DFT results

We ran TASK on tetragonal Ba2GeO4 (I4/mmm, #139) (+1% uniaxial deformation along [001]) and found that its computed Eg^dir is 4.437 eV.

We ran rMGGAC on orthorhombic Al2GaN3 (Imm2, #44) (ε = +1.5% along [001], all other strain components zero) (remark: doubtful: the run may have ended in a false, metastable or unconverged electronic or spin state) and found that its computed Eg^dir is 4.072 eV. Experiment gives Al2GaN3 (alloy, P63mc) a band gap of 4.87 eV (film, optical transmittance and reflectance).

When PbO2 (C2/m) is calculated with hybrid DFT (HSE06), the computed Eg^dir is 1.086 eV.

We ran HISS on BaGa2PbO6 (R-3) and found that its computed Eg^dir is 4.918 eV, its mh* (harmonic average over directions) is 2.036 m0, its modulus of rigidity (Hill average) is 47.34 GPa, its Young's modulus E in the Hill approximation is 124.4 GPa, its elastic stiffness c11 is 244.9 GPa and its elastic stiffness c12 is 101.4 GPa.

When Ta3Mn3Ir3Al2Tl (Imm2) is calculated with HISS, the computed Eg^dir is 1.708 eV.

When BVO4 (I41/amd) is calculated with hybrid DFT (HSE06), the computed Eg^dir is 2.425 eV.

When monoclinic AlGaIn2P4 (Cm, #8) is calculated with AM05, the computed Eg^dir is 1.169 eV.

We ran hybrid DFT (HSE06) on rhombohedral AlGaSe3 (R32, #155) (in the unit cell of GaAlS3) and found that its computed Eg^dir is 1.880 eV.

When trigonal PbSn3Cs4Sb4 (P3m1, #156) (ε_biax = -2.4% in the (10-10) plane, all other strains zero) is calculated with TASK, the computed Eg^dir is 0.751 eV.

When tetragonal CdBeGeTe4 (I-4, #82) is calculated with hybrid DFT (HSE06), the computed Eg^dir is 1.536 eV.

When Föppl-structure LiO (-1.5% uniaxial deformation along [11-20]) is calculated with DFT (r2SCAN), the computed Eg^dir is 2.711 eV. When unstrained LiO (P63/mmc) is measured, the optical gap is 3.0 eV (powder, 295 K, UV/Vis diffuse reflectance).

When tetragonal Ga2S3 (I41md, #109) is calculated with hybrid DFT (HSE06), the computed Eg^dir is 3.751 eV. In the lab, Ga2S3 (Cc) shows a band gap of 2.8 eV.